Calculated properties

Q: What does rev-vdW-DF2 give for Bi4As4Se8TeS3 (Pm)?
A: The volume per atom is 25.7 A^3/atom.

Task: estimate the GGA-PBEsol result for CrRu2 (Pnma).
Answer: volume per atom 12.8 A^3/atom

Task: estimate the r2SCAN+rVV10 result for Pd4Cu5 (I4/mmm).
Answer: volume per atom 13.0 A^3/atom

Q: What does r2SCAN meta-GGA give for KAuCl2 (C2/m)?
A: The volume per atom is 37.5 A^3/atom.

Task: estimate the GGA-PBEsol result for HfZrAu10Ag4 (Cmmm).
Answer: volume per atom 17.3 A^3/atom

Task: estimate the GGA-PBEsol result for MnFe6Al5 (Cmmm).
Answer: volume per atom 11.3 A^3/atom

Q: What does r2SCAN meta-GGA give for LuAlSi (Cmcm)?
A: The volume per atom is 18.3 A^3/atom.

In the lab, PdCu3 (P4/mmm) shows a volume of 12.50 Å³/atom (diffraction).
Q: What does GGA-PBEsol give for PdCu3 (I4/mmm)?
A: The volume per atom is 12.2 A^3/atom.

Q: What does GGA-PBEsol give for CoRu3Cu2Al6 (I4mm)?
A: The volume per atom is 12.8 A^3/atom.

Task: estimate the MACE-MPA-0 (machine-learned potential) result for Cu2InSn (Pmc21).
Answer: volume per atom 18.5 A^3/atom

Task: estimate the HSE06 hybrid DFT result for HgZn3Te4 (Cm).
Answer: volume per atom 30.5 A^3/atom

Q: What does GGA-PBEsol give for Ag8Si (C2/m)?
A: The volume per atom is 16.4 A^3/atom.

Task: estimate the HSE06 hybrid DFT result for Y8C3N (R-3m).
Answer: volume per atom 22.4 A^3/atom

Task: estimate the PET-OMat-S (machine-learned potential) result for Hf3ZrNi4Au2 (Amm2).
Answer: volume per atom 16.2 A^3/atom

Measurements on Ba2SiO4 (Pnma) find a volume of 15.84 Å³/atom (diffraction).
Q: What does GGA-PBEsol give for Ba2SiO4 (P21/m)?
A: The volume per atom is 17.4 A^3/atom.

Q: What does SevenNet-0 (machine-learned potential) give for In6Al3GaP10 (C2)?
A: The volume per atom is 24.0 A^3/atom.

Task: estimate the PET-OMat-S (machine-learned potential) result for TiSnS2Se2 (Imm2).
Answer: volume per atom 24.1 A^3/atom

In experiments on C (Fd-3m), the volume is 5.67 Å³/atom (293 K, diffraction).
Q: What does SCAN give for C (Fd-3m)?
A: The volume per atom is 5.6 A^3/atom.

Task: estimate the BLYP result for RuCoAl2 (Cmmm).
Answer: volume per atom 13.2 A^3/atom

Q: What does MACE-MPA-0 (machine-learned potential) give for Mg2GaIn3O8 (R3m)?
A: The volume per atom is 12.4 A^3/atom.

Task: estimate the GGA-PBEsol result for La2CuPd5Al (Cm).
Answer: volume per atom 18.2 A^3/atom

Measurements on Cs2O (R-3m) find a volume of 33.10 Å³/atom (diffraction).
Q: What does SevenNet-l3i5 (machine-learned potential) give for anti-CdCl2-type Cs2O?
A: The volume per atom is 36.2 A^3/atom.

Q: What does MACE-MPA-0 (machine-learned potential) give for Na3TeH (Pm-3m)?
A: The volume per atom is 21.2 A^3/atom.

Q: What does GGA-PBEsol give for BeHg2ZnSeTe3 (Pm)?
A: The volume per atom is 27.9 A^3/atom.

Q: What does MACE-MPA-0 (machine-learned potential) give for LaIr2Ge2 (P4/nmm)?
A: The volume per atom is 19.1 A^3/atom.

When RhPb2 (I4/mcm) is measured, the volume is 21.64 Å³/atom (diffraction).
Q: What does GGA-PBEsol give for RhPb2 (I4/mcm)?
A: The volume per atom is 21.6 A^3/atom.

Q: What does GGA-PBEsol give for Mg3Zr2 (R-3m)?
A: The volume per atom is 22.7 A^3/atom.

Task: estimate the N12 result for Cs2Zn3Cd5P2As4 (Fmm2).
Answer: volume per atom 24.8 A^3/atom

Task: estimate the GGA-PBEsol result for YMo3WCu3O12 (R-3).
Answer: volume per atom 10.6 A^3/atom

Task: estimate the GGA-PBEsol result for KAu2AsO4 (I-42m).
Answer: volume per atom 15.0 A^3/atom

Q: What does SevenNet-l3i5 (machine-learned potential) give for Sb4As2Se2S (C2/m) (remark: doubtful: it relaxed to a cell whose proportions differ from the given one's by over 8%)?
A: The volume per atom is 29.0 A^3/atom.

Q: What does PET-MAD-S 1.6 (machine-learned potential) give for BaGaSbF (P4/nmm)?
A: The volume per atom is 24.8 A^3/atom.